In4AlN5 (Imm2), +2.4% uniaxial strain along [010] by GGA-PBEsol → cell volume per atom 14.5 Å³/atom
KAlSbH (R3m), +2% biaxial strain in the (0001) plane by GGA-PBEsol → cell volume per atom 26.4 Å³/atom
RbAuC2 (P4/mmm) by GGA-PBEsol → cell volume per atom 25.7 Å³/atom
Be3ZnAt8 (C2) by rVV10 → cell volume per atom 37.7 Å³/atom
Ti4Co3Cu (Pmmm) by r²SCAN (remark: doubtful) → cell volume per atom 13.6 Å³/atom
WN2 (P-6m2), -1.2% biaxial strain in the (10-10) plane by WC → cell volume per atom 9.3 Å³/atom; vs measured: unstrained WN2 (R-3m): volume 13.18 Å³/atom (diffraction)
TaPd2 (Immm), -1.5% uniaxial strain along [001] by OFR2 → cell volume per atom 15.2 Å³/atom; vs measured: unstrained TaPd2 (Immm): volume 15.36 Å³/atom (diffraction)
TcAgF6 (R-3) by WC → cell volume per atom 13.6 Å³/atom
ScBiAs2O8 (Pnc2) by r²SCAN → cell volume per atom 11.9 Å³/atom
Au2Al (C2/m) by GGA-PBEsol → cell volume per atom 16.6 Å³/atom
BaCdBO3F (P-6) by GGA-PBEsol → cell volume per atom 14.7 Å³/atom
Ca2PbSnO6 (P21/c) by HSE → cell volume per atom 12.9 Å³/atom